Computed values

| crystal | space group | system | experiment | functional | calculated smallest direct gap [eV] |
|---|---|---|---|---|---|
| InTe | P6̄m2 | sheet, 2 layers thick | InTe (P63/mmc): band gap 1.8 eV (film, 2 layers, scanning tunnelling spectroscopy) | PBE+D3(BJ) | 1.051 |
| zircon-type YVO₄ | - | (110)-oriented surface, film thickness 5.0 Å | bulk YVO4 (I41/amd): band gap 3.8 eV | DFT (PBEsol) | 3.113 |
| TiWO₅ | Pmn2₁ | (100)-oriented surface, film thickness 3.8 Å | - | HSEsol | 4.247 |
| LiBeBO₃ | P1̄ | - | - | HSE06@PBE | 8.246 |
| ordered Ge₀.₅Si₀.₅O₂ | P4̄2₁m | (100)-oriented surface, film thickness 6.5 Å | - | PBE0@PBE | 5.695 |
| YNbN₂S | P6̄m2 | (112̄0)-oriented surface, film thickness 5.5 Å | - | HSE06@PBE | 2.111 |
| Na₄H₃F | P4/mmm | (110)-oriented surface, film thickness 9.5 Å | - | HSE06@PBE | 4.318 |
| Ga2SeS | Pmn21 | (100) surface, 7.5 Å film | - | HSE06@PBE | 2.142 |